First-principles data

Task: estimate the PBEsol result for a (110) slab of B2 PdIn (6.9 Å film).
Answer: vacuum work function 4.5 eV

Task: estimate the PBEsol result for a (11-20) slab of HfNbC2 (about 8 Å thick ({110} on the underlying cubic axes), with V for the outermost Nb).
Answer: vacuum work function 3.9 eV

Q: What does r²SCAN give for a (11-20) slab of ThCd2 [P6/mmm, #191] (10.0 Å film)?
A: The vacuum work function is 3.9 eV.

Q: What does PBE give for a (001) film of IrO2 (about 10 Å thick, with Si for the outermost Ir)?
A: The vacuum work function is 6.7 eV.

Q: What does PBE+D3(BJ) give for a two-dimensional (2D) nanosheet of CeOS [P3m1, #156] (2 layers) (remark: doubtful)?
A: The vacuum work function is 6.1 eV.

Q: What does PBEsol give for a (111) slab of γ′-TaCo3 (8.3 Å film)?
A: The vacuum work function is 5.0 eV.

Task: estimate the LDA result for a sheet of 3R-NbS2 [R3m] (1 layer).
Answer: vacuum work function 6.3 eV

Q: What does r²SCAN give for the (010) surface of CoNiB2 [Amm2] (7.2 Å film)?
A: The vacuum work function is 5.0 eV.

Q: What does r²SCAN give for the (100) surface of MnP-type FeP [Pnma] (10.2 Å film) (remark: not the ground state; doubtful)?
A: The vacuum work function is 5.1 eV.

Q: What does PBE give for a (010) slab of CoNiGe2 [Pmc2_1, #26] (11.9 Å film)?
A: The vacuum work function is 4.4 eV.

Q: What does r2SCAN+D3(BJ) give for a sheet of SnCuO2 [P4mm] (4 layers) (remark: doubtful)?
A: The vacuum work function is 5.2 eV.

In the lab, In (I4/mmm) shows a work function of 4.09 eV (polycrystal, photoelectric effect).
Q: What does LDA+SOC give for the (001) surface of In [Im-3m] (9.3 Å film)?
A: The vacuum work function is 4.1 eV.

Q: What does PBEsol give for a two-dimensional (2D) nanosheet of VSnSe4?
A: The vacuum work function is 5.4 eV.

Task: estimate the PBE result for the (100) surface of Li3In [I4/mmm] (6.3 Å film).
Answer: vacuum work function 3.3 eV

When Ti (P63/mmc) is measured, the work function is 4.2 eV (photoelectric emission).
Task: estimate the PBEsol result for a (10-10) slab of alpha-Ti [P6_3/mmc, #194] (10.2 Å film).
Answer: vacuum work function 3.9 eV

Q: What does PBEsol give for sulfur-site arsenic (6-fold site) in a sheet of GeBi2S2Te2 (1 in 8) (remark: doubtful)?
A: The vacuum work function is 5.5 eV.

Q: What does r²SCAN give for a (100) slab of Ta2WMo2 [C2/m, #12] (6.5 Å film)?
A: The vacuum work function is 4.0 eV.

In experiments on CoSi (P213), the work function is 4.87 eV (polycrystal).
Task: estimate the r²SCAN result for a (001) slab of epsilon-CoSi (8.8 Å film).
Answer: vacuum work function 4.5 eV

Q: What does PBEsol give for a (110) slab of LaTiSi2 [Pmn2_1, #31] (10.1 Å film)?
A: The vacuum work function is 3.3 eV.

Task: estimate the PBEsol result for a (001) slab of Ni3Al4 [C2/m, #12] (9.1 Å film).
Answer: vacuum work function 4.5 eV

Experiment gives TaS2 (P63/mmc) a work function of 5.6 eV.
Q: What does r²SCAN give for a sheet of TaS2 [R-3m] (4 layers)?
A: The vacuum work function is 5.2 eV.

Task: estimate the PBE result for a (11-20) slab of ZrRuN2 [R-3m, #166] (10.0 Å film).
Answer: vacuum work function 4.0 eV

Task: estimate the PBEsol result for a (010) slab of AgAu2 [Immm, #71] (4.1 Å film).
Answer: vacuum work function 5.2 eV

Q: What does PBEsol give for a (100) slab of Ni3Fe [Pmmn, #59] (6.0 Å film)?
A: The vacuum work function is 5.1 eV.

Q: What does PW91 give for a (010) slab of BaPb [Cmcm, #63] (6.5 Å film)?
A: The vacuum work function is 2.0 eV.

Task: estimate the r²SCAN result for a (010) slab of IrPd2NiGe2 [P2_1/m, #11] (7.5 Å film).
Answer: vacuum work function 4.8 eV

Task: estimate the PBEsol result for a (010) slab of TaVH [Cm, #8] (6.4 Å film).
Answer: vacuum work function 3.8 eV

Task: estimate the PBE result for a (110) slab of Ti2ZnSn [Pmmm, #47] (7.1 Å film).
Answer: vacuum work function 3.9 eV

Q: What does PBEsol give for a (001) slab of Hf2TiC3 [Immm, #71] (4.8 Å film)?
A: The vacuum work function is 3.6 eV.

Q: What does r²SCAN give for a two-dimensional (2D) nanosheet of SnSTe [P3m1, #156] (2 layers)?
A: The vacuum work function is 5.0 eV.

As measured, the (111) surface of Fe (Im-3m) has a work function of 4.81 eV ((111) face).
Q: What does PBE give for a (111) slab of ferrite (Fe) (4.9 Å film)?
A: The vacuum work function is 3.9 eV.

Task: estimate the PBEsol result for a (100) slab of Ti2PtPdSi2 [Pmn2_1, #31] (7.6 Å film).
Answer: vacuum work function 4.3 eV